Within PBEsol, intermetallic RhPd3 (1 0 0) (space group I4/mmm) (film thickness 7.7 Å) is found to have a highest spin moment of any atom of 0.000 μ_B.
Li2BaMnV2O8 (space group P-3) was studied in EV93, where its highest spin moment of any atom equals 4.400 μ_B.
Within r2SCAN, ordered Hf0.5Ti0.5Au5Zn4 (space group I4/mmm) (remark: doubtful: two programs disagree under PBEsol) is found to have a highest spin moment of any atom of 1.000 μ_B.
Within HISS, an atomically thin sheet of OsO2Cl2 (space group I4/mmm) (layer count 2) (remark: doubtful) is found to have a highest spin moment of any atom of 0.533 μ_B.
Within r2SCAN+rVV10, VOF (space group P41212) is found to have a highest spin moment of any atom of 1.643 μ_B.
Mn2CuAs2O8 (0 0 1) (space group P-1) (film thickness 18.5 Å) was studied in optB88-vdW, where its highest spin moment of any atom equals 4.487 μ_B.
Within LDA, uraninite (uranium dioxide) is found to have a highest spin moment of any atom of 1.751 μ_B. In experiments on it, the ordered moment is 1.74 μB (fluorite, for U, 5 K).
Ba2NiF6 (barium nickel fluoride) (space group P-3m1) was studied in SCAN+rVV10, where its highest spin moment of any atom equals 1.748 μ_B. When Ba2NiF6 (tetragonal, I4/mmm) is measured, the ordered moment is 1.9 μB (for Ni, 4.2 K).
Within TASK, the (0 0 1) surface of MoInO4 (molybdenum indium oxide) (space group P21/c) (film thickness 7.3 Å) is found to have a highest spin moment of any atom of 0.006 μ_B.
Within r2SCAN+D3(BJ), a neutral vacancy on the In sublattice (V_In) (site 1 of 7) in In7NAs6 (space group R3m) (calculated in a cell of 42 atoms) is found to have a highest spin moment of any atom of 0.967 μ_B.
Within r2SCAN, Ni2SiO4 (nickel orthosilicate) (space group Fd-3m) is found to have a highest spin moment of any atom of 1.683 μ_B. Experiment gives Ni2SiO4 (Pnma) an ordered moment of 2.08 μB (for Ni, the larger of two sites' moments, at 2 K, by neutron diffraction, on a powder).
A neutral vacancy on the C sublattice (V_C) in TiCrAlC (titanium chromium aluminum carbide) (space group P-6m2) (calculated in a cell of 32 atoms) was studied in r2SCAN (remark: doubtful), where its highest spin moment of any atom equals 1.946 μ_B.
Within HSE12, the (1 0 0) surface of SrLaNiO4 (strontium lanthanum nickel oxide) (space group I4mm) (film thickness 9.5 Å) is found to have a highest spin moment of any atom of 1.414 μ_B.
Substitutional Pb on the Nb site (Pb_Nb) in BaNb2O6 (barium metaniobate) (space group Pbam) (25% Pb doping) was studied in r2SCAN+rVV10, where its highest spin moment of any atom equals 0.288 μ_B.
Substitutional Ni on the P site (Ni_P) (site 2 of 2) in α-cadmium diphosphide (site fraction 1/16) was studied in PBEsol+U, where its highest spin moment of any atom equals 0.796 μ_B.
Mg4VN4 (magnesium vanadium nitride) (space group P-43m) was studied in HSE06, where its highest spin moment of any atom equals 1.243 μ_B.